DFT results

AlGa2ScS6 (R3) / DFT (LDA) / elastic stiffness constant C13: 64.42 GPa / elastic stiffness constant C33: 149.8 GPa / elastic stiffness constant C44: 31.87 GPa / Poisson's ratio νH in the Hill approximation: 0.337 / longitudinal wave speed cL in a polycrystal: 6.249 km s⁻¹ / speed of sound (shear waves, polycrystal): 3.098 km s⁻¹
WSnSe4 (P3m1) / rVV10 / D(E) averaged from about 0.2 eV below to about 0.2 eV above EF: 0.330 states/eV per atom
demicheleite-(Br) (BiSBr) (Pnma), +1.2% uniaxial strain along [001] / PBE+D3(BJ) (remark: doubtful) / direction-averaged hole mass mh (harmonic mean): 0.964 m0
InPdLaO4 (I4mm), P = 16 GPa / DFT (r2SCAN) (remark: doubtful: the gap is so narrow that the bands may be crossed or inverted) / theoretical direct gap Eg,dir: 0.749 eV
Ge4Si3 (R3m), under biaxial strain of -2.4% in the (0001) plane / GFN1-xTB (tight binding) (remark: doubtful: the gap is so narrow that the bands may be crossed or inverted) / theoretical band-gap energy: 0.03 eV
tungsten disulfide (WS2), two-dimensional (2D) nanosheet / optB86b-vdW / E_vac − EF: 5.77 eV
AlHf6C7 (R-3m) / DFT-PBE / average volume per atom: 12.2 Å3/atom
pyrite-type nickel disulfide (Pa-3), under biaxial strain of +2% in the (001) plane / DFT (LDA) / D(E) averaged from about 0.4 eV below to about 0.4 eV above EF: 0.693 states/eV per atom / strain energy per atom: 6.721 meV atom⁻¹ / average in-plane stress (σxx + σyy)/2 (tensile > 0): 3.877 GPa
NbReS2Te2 (P-6m2), at 2 GPa / PBE+D3(BJ) / ΔV/V0: -3.804 %
NbCuO3 (R3c) / MACE-MPA-0+D3(BJ) (machine-learned potential) / average volume per atom: 11.4 Å3/atom; vs expt.: NbCuO3 (C2/m): volume 13.54 Å³/atom (diffraction)
SnCdO2 (P4mm) / vdW-DF-cx / average volume per atom: 16.8 Å3/atom
CaMgSc4Se8 (F-43m) / DFT-PBE / theoretical direct gap Eg,dir: 1.532 eV